Simulation summary

compound  space group  theory  bulk modulus [GPa]  measured
Ba2Pt  No. 164  r2SCAN+rVV10  16  -
RbNdP4O12  No. 15  r2SCAN  32  -
T-La2CuO4  No. 139  r2SCAN  161  La2CuO4 (orthorhombic, Cmce): bulk modulus 135 GPa (powder, neutron diffraction)
NiGa4  Im-3m  r2SCAN  91  -
La3Y2Ag3  No. 71  r2SCAN  49  -
K3Ag3Ta2Se8  No. 15  r2SCAN+rVV10  20  -
La2Rh2Cd  No. 127  r2SCAN  81  -
HfPdGe  No. 11  r2SCAN  169  -
CrN2  No. 194  r2SCAN  345  bulk modulus 286 GPa (in situ high-pressure X-ray diffraction)
VFeIr6  P4/mmm  r2SCAN  325  -
Mg2Hg2OF6  No. 227  r2SCAN  110  -
Sc3RhPd2Sn3  No. 189  r2SCAN  120  -